Simulation summary

1. AlScIn2N4 in Cmmm: DFT (r2SCAN) V/N 11.3 Å³ per atom
2. HfPdAgSn in F-43m, with the lattice vectors of HfPdAgAl: PBEsol+DMFT largest paramagnetic-state d-shell local moment at long times 0.024 μB, maximum equal-time d-shell moment 0.739 μB, quasiparticle mass renormalization 1.005
3. ScTaO4 in C2/c, -3.6% (001) biaxial strain: hybrid DFT (HSE06) min. optical phonon freq. at Γ (imag. as negative) 130.3 cm^-1
4. NaAl2S3I in Cm, -0.75% (001) biaxial strain: DFT (PBEsol) theoretical bandgap 2.32 eV
5. Hf4RuAl in I422: PET-OMat-S (machine-learned potential) E_form -0.30 eV atom⁻¹
6. cuprostibite (Cu2Sb): optB88-vdW mean density of states in a window of roughly ±0.2 eV centred on EF 0.317 states/eV per atom
7. MgRh2NiC in P4/mmm, -0.8% (110) biaxial strain: DFT (r2SCAN) min. optical phonon freq. at Γ (imag. as negative) 76.70 cm^-1
8. CaSnO3 in R3c: PBEsol0 min. optical phonon freq. at Γ (imag. as negative) 174.1 cm^-1
9. GaS in R-3m: N12-SX theoretical minimum direct band gap 2.777 eV; vs expt.: GaS (3-layer polytype, R-3m): band gap = 2.55 eV (film, room-temperature photoluminescence)
10. BaB2PbO6 in R-3: hybrid DFT (HSE06) theoretical bandgap 3.56 eV
11. TiNi3Al2 in P4/mmm: DFT (PBEsol) V/N 12.2 Å³ per atom
12. CuCN in P6mm: rev-vdW-DF2 min. optical phonon freq. at Γ (imag. as negative) 198.8 cm^-1
13. LaPtAs in I41md, +1.5% (110) biaxial strain: DFT (PBEsol) V/N 22.4 Å³ per atom
14. NbNS in Immm: DFT (PBEsol) min. optical phonon freq. at Γ (imag. as negative) 126.2 cm^-1
15. CdGa4Bi4O in R3m: DFT (PBEsol) min. optical phonon freq. at Γ (imag. as negative) -45.81 cm^-1
16. Ga2AlP2As in I-4m2, -1.5% (001) biaxial strain: DD-RSH-CAM theoretical bandgap 1.96 eV